First-principles data

Formula; Symmetry; System; Functional; Result; experiment
NiPdGe2; Pmn21, #31; +3% uniaxial strain along [001]; DFT-PBEsol; "lattice constant a 3.387 Å; lattice constant b 5.610 Å; lattice constant c 6.170 Å; density 8.793 g/cm³; mean distance to the nearest neighbour 2.413 Å; shortest distance from Ni to its first shell of neighbours 2.419 Å"; -
Ni3Ag2SbO8; R-3m, #166; at 4 GPa; DFT-PBEsol; "lattice constant a 5.910 Å; lattice constant c 15.31 Å; density 6.900 g/cm³; mean distance to the nearest neighbour 1.975 Å; shortest distance from Ni to its first shell of neighbours 1.888 Å; longest distance from Ni to its first shell of neighbours 2.004 Å"; -
BaSrSb4O12; P2/m; +0.75% uniaxial strain along [100]; DFT-PBEsol; "lattice constant a 5.363 Å; lattice constant b 9.194 Å; lattice constant c 5.581 Å; density 5.455 g/cm³; mean distance to the nearest neighbour 2.075 Å; shortest distance from Sb to its first shell of neighbours 1.997 Å"; -
Sn2VS2Se4; Cm, #8; +1.5% biaxial strain in the (001) plane; PBE+D3(BJ); "lattice constant a 19.87 Å; lattice constant b 3.696 Å; lattice constant c 5.567 Å; density 5.429 g/cm³; mean distance to the nearest neighbour 2.555 Å; shortest distance from V to its first shell of neighbours 2.367 Å"; -
VCa2N3; C2/c, #15; +2.25% biaxial strain in the (001) plane; DFT-PBEsol; "lattice constant a 5.667 Å; lattice constant b 10.55 Å; lattice constant c 11.35 Å; density 3.389 g/cm³; mean distance to the nearest neighbour 1.995 Å; shortest distance from V to its first shell of neighbours 1.741 Å"; VCa2N3 (C2/c): a = 5.595, b = 10.41, c = 11.622 Å (powder, 293 K, diffraction, on the paper's own axes)
CdKSb; P4/nmm, #129; -2% biaxial strain in the (001) plane; DFT-PBEsol; "lattice constant a 4.681 Å; lattice constant c 8.322 Å; density 4.978 g/cm³; mean distance to the nearest neighbour 3.116 Å; shortest distance from Sb to its first shell of neighbours 2.933 Å; longest distance from Sb to its first shell of neighbours 2.933 Å"; unstrained CdKSb (tetragonal, P4/nmm): a = 4.778, c = 8.277 Å (powder XRD)
rutile TaO2; P42/mnm; at 6 GPa; DFT-PBEsol; "lattice constant a 4.917 Å; lattice constant c 2.835 Å; density 10.32 g/cm³; mean distance to the nearest neighbour 1.993 Å; mean distance from the Ta site to its 6 nearest neighbours 2.032 Å"; TaO2 (tetragonal, P42/mnm) at ambient pressure: a = 4.709, c = 3.065 Å, density = 10 g/cm³ (298 K)
Si2CGe; P3m1, #156; -; DFT-PBE; "lattice constant a 3.464 Å; lattice constant c 17.80 Å; density 3.791 g/cm³; mean distance to the nearest neighbour 2.059 Å; shortest distance from C to its first shell of neighbours 1.905 Å; longest distance from C to its first shell of neighbours 2.075 Å"; -
Al5BN6; R3, #146; -; DFT-PBEsol; "lattice constant a 5.244 Å; lattice constant c 14.52 Å; density 3.310 g/cm³; mean distance to the nearest neighbour 1.760 Å; shortest distance from B to its first shell of neighbours 1.642 Å; longest distance from B to its first shell of neighbours 1.649 Å"; -
RuMoN; I-4m2, #119; at 4 GPa; DFT-r2SCAN; "lattice constant a 4.128 Å; lattice constant c 8.141 Å; density 10.10 g/cm³; mean distance to the nearest neighbour 2.055 Å; shortest distance from Ru to its first shell of neighbours 2.068 Å; longest distance from Ru to its first shell of neighbours 2.169 Å"; -
ordered MnTe0.75Se0.25; R-3m, #166; +1.5% uniaxial strain along [0001]; DFT-PBEsol; "lattice constant a 7.854 Å; lattice constant c 9.789 Å; density 6.491 g/cm³; mean distance to the nearest neighbour 2.793 Å; shortest distance from Te to its first shell of neighbours 2.793 Å; longest distance from Te to its first shell of neighbours 2.793 Å"; -
Cd2SSe; Cm; -; DFT-PBE; "lattice constant a 15.80 Å; lattice constant b 4.280 Å; lattice constant c 10.19 Å; density 5.036 g/cm³; mean distance to the nearest neighbour 2.594 Å; β of the conventional cell 105.3 °"; -